| compound | space group | case | functional | remark | result | lab value |
|---|---|---|---|---|---|---|
| PbSi3CGe3 | Pmm2 | - | PW91 | doubtful: it includes the strain energy of another functional's geometry | ΔHf 0.31 eV atom⁻¹ | - |
| ordered In0.5Ga0.5As | P3m1, trigonal | in the unit cell of InGaP2 | GGA-PBEsol | - | minimum optical phonon frequency ω_min at the Γ point (imaginary modes negative) 24.88 cm⁻¹ | - |
| Sr3HfTiO7 | I4mm | +2% biaxial strain in the (110) plane | PET-OMAD-S (machine-learned potential) | - | V/N 14.0 A^3/atom | - |
| ordered Hf0.5Zr0.5C | R-3m, rhombohedral | ε_biax = +3% in the (0001) plane | GGA-PBE | - | lattice strain perpendicular to the (0001) planes -1.612 % | - |
| fluorite hafnium dioxide | - | - | PBE0@PBE | - | calculated minimum direct band gap 6.277 eV | HfO2 (phase not stated): smallest direct gap = 5.9 eV |
| Cd7S5Se2 | I-4m2, tetragonal | - | LDA | doubtful: it includes the strain energy of another functional's geometry | ΔHf -0.62 eV atom⁻¹ | - |
| HfSnS3Se | P3m1, trigonal | +2.4% [1-100] uniaxial strain | GW (G₀W₀@LDA) | - | calculated energy band gap 1.00 eV | - |
| rock salt lead monoselenide | Fm-3m, cubic | ε_biax = +2% in the (111) plane | GFN1-xTB (tight binding) | - | strain-induced change in total energy 5.253 meV per atom; average in-plane stress (σxx + σyy)/2 (tensile > 0) 1.636 GPa | - |
| PbGeS2 | Pmc21, orthorhombic | -1.5% [100] uniaxial strain | rev-vdW-DF2 | - | V/N 23.3 A^3/atom | - |
| ordered W0.4Mo0.6 | Fmmm, orthorhombic | - | r²SCAN | without LO-TO splitting | highest-frequency Γ mode without LO–TO splitting 255 cm⁻¹ | - |
| cubic caesium tin bromide | - | - | GGA-PBE | - | V/N 41.3 A^3/atom | - |
| NaPt4Sb2 | R-3m, rhombohedral | - | PET-OMAD-S (machine-learned potential) | - | bulk modulus K 65 GPa | - |
| Na2NiTiO4 | P2/m, monoclinic | (100)-plane biaxial strain: +1.5%, cell clamped out of plane | GGA-PBE | doubtful | reciprocal of the direction-averaged inverse hole effective mass 1.340 m_0 | - |
| LiAgGa2Si2 | P-3m1 | at 1.5 GPa | GGA-PBE | doubtful | unit cell dimension a 4.117 Å; unit-cell edge length c 7.066 Å; mean NN distance 2.563 Å; shortest bond length from Ga to its first coordination sphere 2.442 Å | - |
| Sn2Ge2STe3 | Cm | - | GGA-PBE | - | calculated energy band gap 0.45 eV | - |
| Ge3N4 | P31c | +0.5% biaxial strain in the (0001) plane | HSE06@PBE | - | calculated minimum direct band gap 3.908 eV | - |
| Ge5Si7 | Cm, monoclinic | ε_biax = +1% in the (001) plane | GFN1-xTB (tight binding) | doubtful: the gap is so narrow that the bands may be inverted | reciprocal of the direction-averaged inverse hole effective mass 0.239 m_0 | - |
| actinium mononitride (AcN) | P63mc, hexagonal | - | rSCAN | - | V/N 24.9 A^3/atom | - |
| cubic PbHfO3 | Pm-3m | - | GGA-PBEsol | - | theoretical density 10.31 g cm⁻³; mean NN distance 2.230 Å; unit cell dimension a 4.118 Å; average of the 6 shortest interatomic distances from the Hf site 2.059 Å | - |
| titanium orthosilicate (TiSiO4) | Cmmm, orthorhombic | - | GGA-PBEsol | - | average electron effective mass 0.82 m_0 | - |
| CoNiSi4 | R-3m, rhombohedral | - | MACE-MPA-0 (machine-learned potential) | - | ΔHf -0.43 eV atom⁻¹ | - |
| cubic calcium difluoride | - | ε_biax = -0.5% in the (111) plane | GGA-PBE | - | average electron effective mass 0.56 m_0 | - |
| silicon(IV) oxide (SiO2) | C2/c, monoclinic | ε_biax = +0.8% in the (010) plane | GGA-PBE | - | V/N 15.8 A^3/atom | unstrained SiO2 (C2/c): volume = 17.22 Å³/atom (diffraction) |
| 4H-Ge | P63/mmc | +2.4% biaxial strain in the (0001) plane, other dimensions held | GFN1-xTB (tight binding) | without LO-TO splitting | highest-frequency Γ mode without LO–TO splitting 204 cm⁻¹ | unstrained Ge (diamond, Fd-3m): highest zone-centre phonon = 300.7 cm⁻¹ (single crystal, 298 K, Raman scattering) |
| Ti4Ta4CN7 | Amm2, orthorhombic | - | MACE-MPA-0 (machine-learned potential) | - | minimum optical phonon frequency ω_min at the Γ point (imaginary modes negative) 36.49 cm⁻¹ | - |
| CsCl-type CuZr | - | - | r2SCAN+rVV10 | - | DOS near EF (about ±0.2 eV) 1.410 states/eV per atom; ⟨vF⟩ 2.866 10⁵ m/s; maximum local spin moment 0.001 Bohr magnetons | - |
| Cd2AsBr | P3m1, trigonal | - | SevenNet-0 (machine-learned potential) | - | elastic tensor component C44 2.54 GPa; νH 0.351; polycrystalline longitudinal sound velocity 1.902 km/s; transverse wave speed cT in a polycrystalline solid 0.912 km/s; Debye temperature from elastic wave velocities 95.12 K | - |
| Cd2SO | P4/mmm | -1% biaxial strain in the (110) plane | r²SCAN | - | calculated energy band gap 0.66 eV | - |
| NiAs-type molybdenum mononitride | - | under 2.5 GPa | r2SCAN+rVV10 | - | V/N 9.8 A^3/atom | MoN (P63mc) at ambient pressure: volume = 10.01 Å³/atom (diffraction) |
| 3R-molybdenum(IV) sulfide | R3m, rhombohedral | applied [0001]–[11-20] shear of +2.25% | PBE+D3(BJ) | - | minimum optical phonon frequency ω_min at the Γ point (imaginary modes negative) 284.8 cm⁻¹ | - |
| IrPt2 | Immm, orthorhombic | - | WC | doubtful: the average over energy may be far from the value at the Fermi level itself, and can even change the other way | DOS near EF (about ±0.2 eV) 1.731 states/eV per atom | - |
| VTaO4 | P-4m2, tetragonal | under 4.5 GPa | HSE | doubtful: the step to a band edge, which was taken from another method's bands, may not hold here | calculated energy band gap 2.57 eV | - |